At the r2SCAN level, MgPtZn (Pm) shows an average volume per atom of 15.3 Å3/atom.

According to PBEsol, HfGeTe (P4/nmm) has an average volume per atom of 20.7 Å3/atom. In the lab, HfGeTe (P4/nmm) shows a volume of 21.22 Å³/atom (diffraction).